{"compound": "In3ScTe4", "system": "film, in (100) orientation,, about 8 Å thick", "method": "rSCAN", "electron affinity (EA) [eV]": 4.5}
{"compound": "tetragonal GaInN2", "space_group": "P-4m2", "method": "RPBE", "atomic volume [Å³ per atom]": 14}
{"compound": "rhombohedral CGeSi2(11-20) surface", "space_group": "R3m", "system": "6.7 Å film", "method": "CHGNet 0.3.0 (machine-learned potential)", "surface energy [J/m^2]": 0.7}
{"compound": "Pt", "space_group": "Fm-3m", "system": "(111) surface, 11.4 Å film", "experimental value": "Pt (Fm-3m): mean surface energy = 2.28 J/m² (polycrystal)", "method": "PBEsol", "surface energy [J/m^2]": 1.9}
{"compound": "tetragonal IrO4Sn", "space_group": "I4_1md", "system": "neutral oxygen self-interstitial, 24-atom cell", "method": "PBEsol", "DOS within ~0.4 eV of EF [states/eV per atom]": 0.383}
{"compound": "Sb2Te3", "space_group": "R-3m", "system": "sheet, 2 layers", "method": "PBE+D3(BJ)", "calculated Eg (direct) [eV]": 0.413}
{"compound": "rh-In2O3(0001) surface", "system": "9.7 Å film", "experimental value": "In2O3 (Ia-3): electron affinity = 4.5 eV", "method": "r²SCAN", "electron affinity (EA) [eV]": 4.9}
{"compound": "monoclinic K3Na3O8Sb2", "space_group": "P2", "method": "PBE", "calculated energy gap [eV]": 2.1}
{"compound": "Pd", "space_group": "Fm-3m", "system": "(111) surface, 4.5 Å film", "method": "PBEsol", "DOS within ~0.2 eV of EF [states/eV per atom]": 2.383}
{"compound": "2H-AuAlO2", "space_group": "P63/mmc", "system": "(10-10) surface, 5.1 Å film", "method": "PBE", "surface energy [J/m^2]": 0.8}
{"compound": "monoclinic HfN6Nb3Ta2", "space_group": "Pm", "method": "r²SCAN", "a-axis length [angstrom]": 2.992, "length of lattice vector b [angstrom]": 5.569, "c-axis lattice parameter [angstrom]": 7.904}
{"compound": "α-O3W", "space_group": "P4/ncc", "experimental value": "volume = 13.74 Å³/atom (diffraction)", "method": "PBE", "atomic volume [Å³ per atom]": 14}
{"compound": "rhombohedral Al2CuS4", "space_group": "R3m", "system": "2D sheet, 1 layer", "method": "LDA", "DOS within ~0.2 eV of EF [states/eV per atom]": 0.359}
{"compound": "SrAu2", "space_group": "P6/mmm", "system": "(11-20) surface, 7.2 Å film", "method": "PBE", "DOS within ~0.2 eV of EF [states/eV per atom]": 0.294}
{"compound": "4H-Ag(0001) surface", "system": "16.4 Å film", "experimental value": "Ag (Fm-3m): mean surface energy = 1.086 J/m²", "method": "PBEsol", "surface energy [J/m^2]": 1.0}
{"compound": "AgAl3", "system": "film, in (11-20) orientation,, about 10 Å thick, with Zn for the outermost Ag", "method": "r²SCAN", "calculated energy gap [eV]": 0.0}
{"compound": "hexagonal MoSe4Zr", "space_group": "P-6m2", "method": "WC", "DOS within ~0.4 eV of EF [states/eV per atom]": 0.250}
{"compound": "PtNiTe2", "space_group": "R3m", "system": "neutral Te interstitial, 28-atom cell", "method": "PBE+D3(BJ)", "DOS within ~0.4 eV of EF [states/eV per atom]": 0.498}
{"compound": "stishovite (O2Si)", "system": "(0 0 1) surface, 4.0 Å film", "method": "r²SCAN", "mean nearest-neighbour distance [angstrom]": 1.652, "slab thickness d between the centres of the outermost atoms [angstrom]": 2.931, "shortest interatomic distance [angstrom]": 1.624}
{"compound": "α-N3Na(1 0 0) surface", "system": "8.9 Å film", "method": "LDA", "IP [eV]": 5.8}
{"compound": "wurtzite BP", "space_group": "P63mc", "experimental value": "BP (F-43m): smallest direct gap = 4.25 eV (film, photo- and electroreflectance)", "method": "HSE06", "calculated Eg (direct) [eV]": 3.635}
{"compound": "orthorhombic HfO4Zr(0 1 0) surface", "space_group": "Pmmn", "system": "3.6 Å film", "method": "PBE", "surface energy [J/m^2]": 0.8}
{"compound": "rhombohedral Pb2STe(11-20) surface", "space_group": "R-3m", "system": "8.7 Å film", "method": "PBE", "remark": "doubtful: it includes the strain energy of another functional's geometry", "surface energy [J/m^2]": 0.2}
{"compound": "orthorhombic NiSi", "space_group": "Pmmn", "system": "neutral interstitial oxygen, 32-atom cell, Si-rich", "method": "r²SCAN+rVV10", "remark": "doubtful: it includes the strain energy of another functional's geometry", "ΔEf [eV]": 0.5}